Crystal	Symmetry	Method	Result	experimental value
Li$_2$VSiO$_5$	C2/m	r2SCAN+U	volume per atom 10.6 Å³ per atom	Li2VSiO5 (P4/nmm): volume 9.98 Å³/atom (293 K, diffraction)
Na$_2$BaS$_2$	P$\bar{3}$m1	r²SCAN	formation energy from the elements -1.73 eV atom⁻¹	-
SrMnCoP$_2$	P4/nmm	r²SCAN	volume per atom 18.0 Å³ per atom	-
alpha-ThC$_2$	-	r²SCAN	volume per atom 15.7 Å³ per atom	volume 14.69 Å³/atom (diffraction)